First-principles data

| crystal | symmetry | system | functional | remark | result | measured |
|---|---|---|---|---|---|---|
| PtSi | P213 | - | SCAN | - | average DOS within approximately ±0.2 eV of the Fermi level 0.178 states/eV per atom | - |
| Sn4Ag2NiPd | P-3m1 | - | r2SCAN meta-GGA | - | average DOS within approximately ±0.2 eV of the Fermi level 0.368 states/eV per atom | - |
| SnZnPAs | I212121 | biaxial ε∥ = -2%, (001) plane | DFT (PBE) | - | a 5.684 Å; lattice constant b 5.713 Å; unit-cell parameter c 11.92 Å; density 4.978 g/cm^3; avg. NN distance rNN 2.449 Å; d_min(As–first shell) 2.477 Å | - |
| Ni8CO | P4/mmm | ferromagnetic order | DFT (PBE) | - | average DOS within approximately ±0.2 eV of the Fermi level 1.318 states/eV per atom; spin polarization near the Fermi level -47.79 %; max. atomic spin moment ms 0.668 Bohr magnetons | - |
| nitratine (sodium nitrate) | - | - | PBE+D3 | without LO-TO splitting | highest optical phonon frequency at Γ 1347 1/cm | NaNO3 (R-3c): highest zone-centre phonon = 1384 cm⁻¹ (powder, film, micro-Raman) |
| TaVN2 | P-6m2 | on the lattice of TaNbN2 | SCAN | - | computed E_gap 0.00 eV | - |
| Zr3HfN4 | C2/m | under uniaxial strain of +2.4% in the [100] direction | DFT (PBEsol) | - | a 13.96 Å; lattice constant b 3.281 Å; unit-cell parameter c 10.55 Å; density 8.928 g/cm^3; avg. NN distance rNN 2.253 Å; d_min(Hf–first shell) 2.229 Å | - |
| SnInAg6 | P4/mmm | biaxial ε∥ = +1%, (100) plane | LDA (VWN) | doubtful | average DOS within approximately ±0.2 eV of the Fermi level 0.277 states/eV per atom | - |